r²SCAN run on triclinic Y4Zr3O12 (#2), (2 0 -1)-oriented surface finished: surface energy = 1.19 J/m2
r2SCAN+rVV10 run on rutile HfO2 (P42/mnm) finished: volume = 12.5 Å³/atom; vs experiment: HfO2 (P21/c): volume 11.53 Å³/atom (diffraction)
the study of a defect (r2SCAN+rVV10, along one configuration coordinate) run on triclinic (As4S5)(S8)3 (#1), P dopant on a S site (P_S) finished: room-temperature width of the acceptor's emission band = 0.29 eV, defect's Huang-Rhys factor = 6.8
r²SCAN run on CaPd2As2 (Pccn) finished: net magnetic moment = 0.00 μB/atom
r²SCAN run on BaLaAlO4 (Pnma) finished: hole self-trapping energy = 0.40 eV, depth of the self-trapped hole's level = 1.56 eV
r²SCAN run on orthorhombic NiFe8Te8 (#35) finished: density = 6.41 g/cm³, energy above competing phases = 30 meV/atom, cohesive energy = 3.65 eV/atom, states at Fermi level = 0.31 per eV per atom
r²SCAN run on cubic Lu6Os6Ga16Si (#225) finished: bulk modulus = 112 GPa
r2SCAN+rVV10 run on monoclinic In2Al4AsP5 (#8) finished: formation energy = -0.59 eV/atom
the study of doping limits (r2SCAN+rVV10, against HSE06's band edges) run on orthorhombic Ti(CN2)2 (#60) finished: n-type doping limit below the conduction-band bottom = -0.13 eV
r²SCAN run on orthorhombic Ni11Pt20Cu4Au4Zn3 (#65) finished: formation energy = -0.18 eV/atom
r²SCAN run on orthorhombic BaSiN2 (#64), (0 1 0)-oriented surface finished: adsorption energy of N2 by r2SCAN = -0.17 eV, adsorption energy of NH3 by r2SCAN = -0.56 eV, adsorption energy of N2 less that of NH3 by r2SCAN = 0.39 eV
r²SCAN run on orthorhombic V3CP (#63) finished: volume = 11.2 Å³/atom
HSE06 run on rhombohedral Na3La4AgTe8 (#160) finished: theoretical band gap = 1.83 eV
r²SCAN run on NaAgGa2O4 (Pc), (010) surface finished: ionization energy = 4.94 eV
r²SCAN run on tetragonal Ba2Sc2O5 (#123), (2 1 0)-oriented surface finished: surface energy = 0.89 J/m2
r²SCAN run on triclinic Ni3RhAs4Se4 (#1) finished: net magnetic moment = 0.00 μB/atom
r²SCAN run on rhombohedral Mn4Ge3Si (#146) finished: bulk modulus = 101 GPa
HSE06+D3 run on trigonal Sm2Mg2NiCuBi4 (#156) (remark: 4f levels left out) finished: theoretical band gap = 0.20 eV
r2SCAN+rVV10 run on orthorhombic Be3SiPS2Cl3 (#42) finished: volume = 18.2 Å³/atom
r2SCAN+rVV10 run on rhombohedral Cs2Ba2Te3 (#166) finished: shear modulus = 10 GPa, Young's modulus = 26 GPa
r²SCAN run on tetragonal ZnAl2SiN4 (#121) finished: density = 4.09 g/cm³, energy above competing phases = 14 meV/atom, cohesive energy = 5.35 eV/atom
r²SCAN run on Ba4Al6O13 (I-43m) finished: theoretical band gap = 3.60 eV
r2SCAN+rVV10 run on orthorhombic Li3Ni2ZnAs3 (#38) finished: formation energy = -0.49 eV/atom
r²SCAN run on monoclinic Cu5Ge (#12) finished: shear modulus = 50 GPa, Young's modulus = 135 GPa